Computed values

Calculations on HfSn$_2$GeO$_8$ in Pmmm (biaxially strained by -0.8% in the (100) plane) with MACE-MPA-0 (machine-learned potential) yield an average volume per atom of 11.8 Å3/atom.

Calculations on Ba2NbSnO6 in P4/mmm with MACE-MPA-0 (machine-learned potential) yield an average volume per atom of 14.8 Å3/atom.

Calculations on Ge$_5$Si in Imm2 (uniaxially strained by -3% along [100]) with Tersoff (force field) yield an average volume per atom of 21.8 Å3/atom.

With PBEsol, we obtain for Nd$_2$Se$_3$ in P$\bar{3}$m1 an average volume per atom of 27.0 Å3/atom.

With PBE, we obtain for BaSnHf2O6 in P4/mmm (at 5 GPa) an average volume per atom of 14.2 Å3/atom.

Calculations on HgTe in P63mc with Stillinger-Weber (force field) yield an average volume per atom of 33.7 Å3/atom. Measurements on HgTe (F-43m) find a volume of 33.70 Å³/atom (diffraction).

With PBE, we obtain for Fe$_3$SSe$_2$ in P$\bar{6}$m2 an average volume per atom of 15.2 Å3/atom.

Calculations on ordered Mg$_{0.375}$Zn$_{0.625}$O in Cm with PBE yield an average volume per atom of 12.9 Å3/atom.

Calculations on Al$_2$Ge$_4$O$_{11}$ in P$\bar{1}$ (uniaxially strained by +0.5% along [010]) with PET-OMat-S+D3(BJ) (machine-learned potential) yield an average volume per atom of 14.0 Å3/atom.

With PBE+D3(BJ), we obtain for Nb$_3$MoS$_8$ in R3m an average volume per atom of 18.0 Å3/atom.

Calculations on ordered Li$_2$Mg$_{0.5}$Zn$_{0.5}$Si$_{0.5}$Ge$_{0.5}$O$_4$ in Pm (at 4.5 gigapascals) with PBEsol yield an average volume per atom of 10.0 Å3/atom.

Calculations on MnCoNiPb in F$\bar{4}$3m with SevenNet-l3i5 (machine-learned potential) yield an average volume per atom of 14.3 Å3/atom.

With PBEsol, we obtain for MnSiN$_2$ in Cm an average volume per atom of 9.5 Å3/atom. Measurements on MnSiN2 (Pna21) find a volume of 10.83 Å³/atom (diffraction).

With SevenNet-l3i5 (machine-learned potential), we obtain for AuCdIn8 in C222 an average volume per atom of 26.7 Å3/atom.

Calculations on Pb$_2$ZrSnO$_6$ in R3m (uniaxially strained by -0.75% along [0001]) with CHGNet 0.3.0+D3(BJ) (machine-learned potential) yield an average volume per atom of 14.4 Å3/atom.

Calculations on La$_{12}$Co$_6$Pb in Im$\bar{3}$ with PBE yield an average volume per atom of 27.9 Å3/atom.

With PET-MAD-S 1.6 (machine-learned potential), we obtain for HfTi$_5$N$_6$ in P$\bar{6}$m2 an average volume per atom of 9.8 Å3/atom.

Calculations on Fe$_2$RuNi in R$\bar{3}$m with PBEsol yield an average volume per atom of 11.6 Å3/atom.

Calculations on Ca2TiPtO6 in C2/m with PET-OMat-S (machine-learned potential) yield an average volume per atom of 11.6 Å3/atom.

Calculations on In3P2As in P3m1 with r²SCAN yield an average volume per atom of 26.6 Å3/atom.

With PET-MAD-S 1.6 (machine-learned potential), we obtain for β-Ge$_3$N$_4$ in P6$_3$/m an average volume per atom of 12.3 Å3/atom.

With SevenNet-0 (machine-learned potential), we obtain for ordered Sn$_{0.125}$Ge$_{0.875}$ in P3m1 (biaxially strained by +3% in the (0001) plane) an average volume per atom of 26.1 Å3/atom.

With LAK, we obtain for ordered PbZr$_{0.5}$Ti$_{0.5}$O$_3$ in I4mm an average volume per atom of 14.1 Å3/atom.

Calculations on TaSiC$_2$ in P6$_3$mc with PBEsol yield an average volume per atom of 12.2 Å3/atom.

Calculations on ThPtPb in P$\bar{6}$2m with r2SCAN+rVV10 yield an average volume per atom of 24.3 Å3/atom.

Calculations on Cd4STe3 in Pm with MACE-MPA-0 (machine-learned potential) yield an average volume per atom of 31.7 Å3/atom.

With GFN1-xTB (tight binding), we obtain for ordered Sn$_{0.125}$Ge$_{0.25}$Si$_{0.625}$ in P3m1 (biaxially strained by -0.8% in the (0001) plane) an average volume per atom of 23.3 Å3/atom.

With MACE-MPA-0 (machine-learned potential), we obtain for Pb2ZrTaO6 in P4/mmm an average volume per atom of 14.3 Å3/atom.

With MACE-MPA-0 (machine-learned potential), we obtain for YbC$_6$ in P6$_3$/mmc an average volume per atom of 10.1 Å3/atom.

Calculations on InLiO in P4/mmm (at 7.5 gigapascals) with PW91 yield an average volume per atom of 12.6 Å3/atom.

Calculations on zinc-blende HfC in F-43m (-1.5% uniaxial strain along [001]) with PET-OMat-S+D3(BJ) (machine-learned potential) yield an average volume per atom of 15.6 Å3/atom.

With PBEsol, we obtain for TiCoSi in Pnma an average volume per atom of 12.7 Å3/atom.